{"compound": "CaFeSi2O6", "space_group": "#15", "method": "LAK", "c33 [GPa]": 265, "c44 [GPa]": 66.5, "c66 [GPa]": 39.9}
{"compound": "NaYbS2", "space_group": "R-3m", "observed": "a = 3.901, c = 19.736 Å (diffraction)", "method": "B3LYP", "cell parameter a [Å]": 3.976, "c [Å]": 19.992}
{"compound": "rhombohedral Bi2Te3", "space_group": "#166", "observed": "longitudinal speed of sound 2600 m/s (bulk reference value), transverse speed of sound 1.55 km/s (polycrystal, 300 K, resonant ultrasound), Debye temperature 164 K (from elastic constants, continuous-wave resonance)", "method": "optB88-vdW", "longitudinal sound speed [km/s]": 2.59, "transverse sound velocity v_t [km/s]": 1.51, "Debye temperature θ_D [K]": 145}
{"compound": "Heusler Pd2TiSn", "space_group": "#225", "observed": "a = 6.335 Å (cubic MnCu2Al-type full Heusler, 300 K, powder XRD)", "method": "vdW-DF-cx", "cell parameter a [Å]": 6.388}
{"compound": "ZnCr2O4", "space_group": "#227", "method": "r2SCAN+D3", "remark": "in its own antiferromagnetic order", "total magnetic moment per atom [μB/atom]": 0.00}
{"compound": "Au", "observed": "a = 4.08 Å (fcc)", "method": "revPBE+D3", "cell parameter a [Å]": 4.078}
{"compound": "CrF2", "space_group": "#14", "method": "MS2", "remark": "in its own antiferromagnetic order", "total magnetic moment per atom [μB/atom]": 0.00}
{"compound": "gamma-InSe", "space_group": "#160", "observed": "band gap 1.35 eV (layered bulk crystal, polytype not specified, optical transmission)", "method": "DFT-HSE06", "theoretical energy gap [eV]": 1.55}
{"compound": "anglesite (PbSO4)", "method": "BLYP", "ε_∞": 3.46}
{"compound": "KV2O4(IO3)3", "space_group": "#46", "method": "r2SCAN+rVV10", "formation energy [eV/atom]": -1.31}
{"compound": "Sr2SnS3F2", "space_group": "#62", "method": "DFT-PBEsol", "formation energy [eV/atom]": -2.21}
{"compound": "Ag4V2O7", "space_group": "#61", "system": "with r2SCAN cell and atomic positions", "method": "G0W0 from r2SCAN, plus r2SCAN's shift by spin-orbit coupling", "theoretical E_g (direct) [eV]": 2.73}
{"compound": "isoferroplatinum (FePt3)", "observed": "formation enthalpy -0.214 eV per atom (give or take 0.024)", "method": "r2SCAN+rVV10", "formation energy [eV/atom]": -0.29}
{"compound": "BiCdO2Cl", "space_group": "#11", "method": "PBE+D3", "theoretical E_g (direct) [eV]": 3.10}
{"compound": "akimotoite (MgSiO3)", "observed": "formation enthalpy -3.0815 eV/atom (ilmenite, 298.15 K)", "method": "r2SCAN0", "formation energy [eV/atom]": -3.02}
{"compound": "CsGdHgSe3", "space_group": "Cmcm", "method": "B3LYP", "formation energy [eV/atom]": -1.39}
{"compound": "TiBr2", "space_group": "#164", "observed": "formation enthalpy -1.389 eV/atom (298.15 K)", "method": "r2SCAN+D4", "formation energy [eV/atom]": -1.38}
{"compound": "rock-salt PbTe", "space_group": "#225", "system": "structure from r2SCAN with the rVV10 vdW correction", "observed": "band gap 0.32 eV (rock salt, 300 K, earlier experiment)", "method": "HISS", "theoretical energy gap [eV]": 1.26}
{"compound": "InF3", "space_group": "#167", "observed": "formation enthalpy -1189 kJ/mol, or -3.081 eV/atom", "method": "BLYP", "formation energy [eV/atom]": -2.54}
{"compound": "LaCu2", "space_group": "P6/mmm", "observed": "a = 4.346, c = 3.807 Å (diffraction)", "method": "HSEsol", "cell parameter a [Å]": 4.309, "c [Å]": 3.799}
{"compound": "corundum (Al2O3)", "observed": "band gap 8.7 eV (hR10, ceramic, >99% purity)", "method": "r2SCAN+D4", "theoretical E_g (direct) [eV]": 7.23}
{"compound": "Si", "observed": "C33 165.7 GPa (single crystal, literature standard; sample axes, axes 1 and 2 not cube axes), C44 79.6 GPa (cubic, single crystal, 298 K)", "method": "r2SCAN+rVV10", "c33 [GPa]": 168, "c44 [GPa]": 81.1, "c66 [GPa]": 81.1}
{"compound": "LuFe2O4", "space_group": "#166", "method": "revPBE+D3", "remark": "D3 may have made this false", "formation energy [eV/atom]": -1.93}
{"compound": "InSb", "observed": "band gap 0.16 eV", "method": "RPBE", "theoretical energy gap [eV]": 0.00}
{"compound": "B2 YMg", "space_group": "#221", "observed": "formation enthalpy -25.2 kJ/mol (powder)", "method": "BEEF-vdW", "formation energy [eV/atom]": -0.11}
{"compound": "Li2Pt3B", "space_group": "#212", "observed": "volume 12.84 Å³/atom (diffraction)", "method": "rev-vdW-DF2", "volume per atom [Å3/atom]": 13.1}
{"compound": "Rb2CuVS4", "space_group": "Fddd", "method": "PBE0", "theoretical energy gap [eV]": 3.10}
{"compound": "spinel ZnGa2O4", "space_group": "Fd-3m", "method": "r2SCAN+D3", "volume per atom [Å3/atom]": 10.2}
{"compound": "ZnS2", "space_group": "Pa-3", "observed": "a = 5.954 Å", "method": "DFT-PBEsol", "cell parameter a [Å]": 5.891}
{"compound": "AgAuTe4", "space_group": "#13", "observed": "highest zone-centre phonon 158 cm⁻¹ (300 K, polarized Raman)", "method": "revTPSS", "remark": "without LO-TO splitting", "ω_max(Γ) [cm^-1]": 170}
{"compound": "greenockite (CdS)", "observed": "C33 94.8 GPa (single crystal, 298 K), C44 15.3 GPa (greenockite, single crystal, 298 K, constant electric field), C66 16.3 GPa (300 K)", "method": "HSEsol", "c33 [GPa]": 99.8, "c44 [GPa]": 16.4, "c66 [GPa]": 18.2}
{"compound": "D019 Mn3Ge", "method": "DFT-PBEsol", "formation energy [eV/atom]": -0.08}